formula, symmetry, case, measured, functional, remark, result
Ti4MoN5, C2/m, -3% biaxial strain in the (001) plane, -, GGA-PBEsol, -, lattice constant a 9.627 Å; lattice constant b 2.879 Å; lattice constant c 7.497 Å; density 6.569 g/cm³; mean distance to the nearest neighbour 2.054 Å; shortest distance from Ti to its first shell of neighbours 2.033 Å
ZrNb2V3N6, P3m1, +1% uniaxial strain along [0001], -, GGA-PBE, -, lattice constant a 2.917 Å; lattice constant c 16.24 Å; density 7.131 g/cm³; mean distance to the nearest neighbour 2.141 Å; shortest distance from N to its first shell of neighbours 2.078 Å; longest distance from N to its first shell of neighbours 2.512 Å
Ta3Nb3Si4, Amm2, -1.6% biaxial strain in the (001) plane, -, GGA-PBE, -, lattice constant a 3.464 Å; lattice constant b 9.377 Å; lattice constant c 9.632 Å; density 9.913 g/cm³; mean distance to the nearest neighbour 2.533 Å; shortest distance from Ta to its first shell of neighbours 2.567 Å
CsCl-type LaAg, Pm-3m, -, a = 3.815 Å (295 K), r²SCAN, -, lattice constant a 3.816 Å; density 7.373 g/cm³; mean distance to the nearest neighbour 3.305 Å
PrNi2B2C, I4/mmm, +1.2% biaxial strain in the (110) plane, unstrained PrNi2B2C (I4/mmm): a = 3.707 Å (298 K), GGA-PBEsol, -, lattice constant a 3.600 Å; lattice constant c 10.19 Å; density 7.343 g/cm³; mean distance to the nearest neighbour 1.865 Å; shortest distance from B to its first shell of neighbours 1.502 Å; longest distance from B to its first shell of neighbours 1.502 Å
ZrSn2S6, C2/m, -, -, r2SCAN+D3(BJ), -, lattice constant a 19.13 Å; lattice constant b 3.657 Å; lattice constant c 5.925 Å; density 4.175 g/cm³; mean distance to the nearest neighbour 2.559 Å; β of the conventional cell 91.13 °
PbAs2S4, Pnma, -0.75% uniaxial strain along [001], "PbAs2S4 (Pnma): a = 7.89, b = 4.19, c = 19.62 Å (diffraction, on the paper's own axes); unstrained PbAs2S4 (sartorite, P21/c): density 5.1 g/cm³ (single crystal)", GGA-PBE, -, lattice constant a 9.520 Å; lattice constant b 3.760 Å; lattice constant c 18.43 Å; density 4.885 g/cm³; mean distance to the nearest neighbour 2.423 Å; shortest distance from As to its first shell of neighbours 2.277 Å
FeCo3, Cmmm, -1.2% biaxial strain in the (001) plane, -, GGA-PBEsol, -, lattice constant a 4.880 Å; lattice constant b 6.868 Å; lattice constant c 2.500 Å; density 9.220 g/cm³; mean distance to the nearest neighbour 2.440 Å; shortest distance from Co to its first shell of neighbours 2.440 Å
rock-salt InSb, -, +1% uniaxial strain along [111], "unstrained InSb (cubic, F-43m): density 5.78 g/cm³", GGA-PBEsol, -, lattice constant a 6.039 Å; density 7.135 g/cm³; mean distance to the nearest neighbour 3.020 Å; shortest distance from In to its first shell of neighbours 3.020 Å; longest distance from In to its first shell of neighbours 3.020 Å; mean transverse strain -0.489 %
Ta3NbC2N2, P3m1, +1% uniaxial strain along [0001], -, GGA-PBE, -, lattice constant a 3.254 Å; lattice constant c 11.93 Å; density 10.44 g/cm³; mean distance to the nearest neighbour 2.052 Å; shortest distance from Ta to its first shell of neighbours 2.040 Å; longest distance from Ta to its first shell of neighbours 2.111 Å
RuCoAl, Cmcm, +3% biaxial strain in the (001) plane, -, GGA-PBEsol, -, lattice constant a 4.303 Å; lattice constant b 8.724 Å; lattice constant c 4.160 Å; density 7.954 g/cm³; mean distance to the nearest neighbour 2.434 Å; shortest distance from Ru to its first shell of neighbours 2.457 Å
RhCu, Cmmm, at 6 GPa, -, r²SCAN, -, lattice constant a 2.672 Å; lattice constant b 4.421 Å; lattice constant c 4.298 Å; density 10.89 g/cm³; mean distance to the nearest neighbour 2.530 Å; shortest distance from Cu to its first shell of neighbours 2.530 Å
NbWTe4, -, "2D slab, +2% uniaxial strain along a shortest lattice vector", -, DFT-LDA, -, lattice constant a 3.582 Å; lattice constant b 6.054 Å; mean distance to the nearest neighbour 2.718 Å; height between the outermost atoms 3.802 Å; shortest distance from W to its first shell of neighbours 2.691 Å; longest distance from W to its first shell of neighbours 2.735 Å
Mo2Se3Te, P3m1, P3m1 order with 24% unlike pairs, -, PBE+D3(BJ), -, lattice constant a 3.327 Å; lattice constant c 12.94 Å; density 7.449 g/cm³; mean distance to the nearest neighbour 2.559 Å
In5P3As2, I-4m2, -, -, GGA-PBE, -, lattice constant a 4.281 Å; lattice constant c 30.21 Å; density 4.900 g/cm³; mean distance to the nearest neighbour 2.608 Å; shortest distance from P to its first shell of neighbours 2.595 Å; longest distance from P to its first shell of neighbours 2.597 Å
Co3Ni5Si3Ge, Pm, -, -, GGA-PBEsol, -, lattice constant a 4.931 Å; lattice constant b 3.691 Å; lattice constant c 7.053 Å; density 8.113 g/cm³; mean distance to the nearest neighbour 2.304 Å; β of the conventional cell 90.08 °
TaNbRu2, P4/mmm, -3.6% biaxial strain in the (001) plane, -, GGA-PBE, -, lattice constant a 2.954 Å; lattice constant c 7.146 Å; density 12.67 g/cm³; mean distance to the nearest neighbour 2.712 Å; shortest distance from Nb to its first shell of neighbours 2.826 Å; longest distance from Nb to its first shell of neighbours 2.954 Å
SiC, Pmma, at 8 GPa, "SiC (α, P63mc) at ambient pressure: density 3.2 g/cm³ (ceramic, sintered)", r²SCAN, -, lattice constant a 2.597 Å; lattice constant b 3.067 Å; lattice constant c 5.065 Å; density 3.302 g/cm³; mean distance to the nearest neighbour 1.735 Å; shortest distance from C to its first shell of neighbours 1.555 Å
TaNbSe5, Cmcm, -, -, r²SCAN, -, lattice constant a 9.629 Å; lattice constant b 11.89 Å; lattice constant c 9.646 Å; density 4.023 g/cm³; mean distance to the nearest neighbour 2.437 Å; shortest distance from Nb to its first shell of neighbours 2.404 Å
TiNbCu4, Amm2, -0.5% biaxial strain in the (001) plane, -, r²SCAN, -, lattice constant a 4.347 Å; lattice constant b 8.121 Å; lattice constant c 4.560 Å; density 8.148 g/cm³; mean distance to the nearest neighbour 2.570 Å; shortest distance from Cu to its first shell of neighbours 2.548 Å
K2TeO3, P-3, -1.5% biaxial strain in the (0001) plane, "unstrained K2TeO3 (P-3): a = 6.279, c = 7.069 Å (diffraction)", GGA-PBEsol, -, lattice constant a 6.189 Å; lattice constant c 7.033 Å; density 3.612 g/cm³; mean distance to the nearest neighbour 2.152 Å; shortest distance from O to its first shell of neighbours 1.875 Å; longest distance from O to its first shell of neighbours 1.875 Å
In4As3Sb, Amm2, -, -, GGA-PBEsol, -, lattice constant a 4.384 Å; lattice constant b 8.777 Å; lattice constant c 12.40 Å; density 5.609 g/cm³; mean distance to the nearest neighbour 2.660 Å; shortest distance from As to its first shell of neighbours 2.629 Å
Ir2PtNiSi4, Amm2, -3.6% biaxial strain in the (010) plane, -, GGA-PBEsol, -, lattice constant a 3.438 Å; lattice constant b 6.377 Å; lattice constant c 9.643 Å; density 11.79 g/cm³; mean distance to the nearest neighbour 2.361 Å; shortest distance from Ir to its first shell of neighbours 2.399 Å
SiO2, Ima2, +1.6% biaxial strain in the (001) plane, -, GGA-PBEsol, doubtful, lattice constant a 9.980 Å; lattice constant b 8.782 Å; lattice constant c 5.169 Å; strain normal to the (001) plane 0.567 %
ZnTe, -, -, "a = 6.1 Å (300 K), density 5.7 g/cm³ (zincblende)", r²SCAN, -, lattice constant a 6.115 Å; density 5.605 g/cm³; mean distance to the nearest neighbour 2.648 Å
InAl3PAs3, Pm, -1.6% uniaxial strain along [001], -, GGA-PBEsol, -, lattice constant a 6.650 Å; lattice constant b 4.063 Å; lattice constant c 6.886 Å; density 4.030 g/cm³; mean distance to the nearest neighbour 2.438 Å; shortest distance from Al to its first shell of neighbours 2.395 Å
TaNiSi, F-43m, -, -, GGA-PBE, -, lattice constant a 5.667 Å; density 9.769 g/cm³; mean distance to the nearest neighbour 2.454 Å
K2Sn2Se5, C2/c, at 1.5 GPa, -, r²SCAN, -, lattice constant a 11.47 Å; lattice constant b 7.957 Å; lattice constant c 11.98 Å; density 4.540 g/cm³; mean distance to the nearest neighbour 2.706 Å; shortest distance from K to its first shell of neighbours 3.220 Å
NiAs-type BaO, -, -, "BaO (cubic, Fm-3m): density 5.992 g/cm³ (single crystal, 298 K)", GGA-PBE, -, lattice constant a 3.812 Å; lattice constant c 6.641 Å; density 6.094 g/cm³; mean distance to the nearest neighbour 2.757 Å; shortest distance from Ba to its first shell of neighbours 2.757 Å; longest distance from Ba to its first shell of neighbours 2.757 Å
TiIrCo2, P4/mmm, -0.5% biaxial strain in the (110) plane, -, r²SCAN, -, lattice constant a 3.658 Å; lattice constant c 3.646 Å; density 12.18 g/cm³; mean distance to the nearest neighbour 2.576 Å; shortest distance from Co to its first shell of neighbours 2.576 Å; longest distance from Co to its first shell of neighbours 2.597 Å
LiNbO3, P21/c, -2.25% uniaxial strain along [100], "unstrained LiNbO3 (point group 3m, R3c): density 4.7 g/cm³ (single crystal)", GGA-PBEsol, -, lattice constant a 6.060 Å; lattice constant b 8.246 Å; lattice constant c 9.452 Å; density 4.159 g/cm³; mean distance to the nearest neighbour 1.900 Å; shortest distance from Li to its first shell of neighbours 1.890 Å
Eu2Cu3As4, Ibam, -, -, PBE+U, -, lattice constant a 10.22 Å; lattice constant b 12.03 Å; lattice constant c 5.958 Å